{"formula": "BaMn2Sb2", "sg": "#139", "case": "uniaxially strained by +2.4% along [110]", "xc": "PBE", "remark": "not the ground state", "near-Fermi-level density of states (DOS, window half-width ≈ 0.2 eV) [states/eV per atom]": 0.849, "spin polarization around the Fermi energy [%]": -42.91, "highest spin magnetic moment among all atomic sites [μ_B]": 3.444, "expt.": "unstrained BaMn2Sb2 (tetragonal ThCr2Si2-type, I4/mmm): ordered moment = 3.83 μB (single crystal, for Mn, 6 K, single-crystal neutron diffraction)"}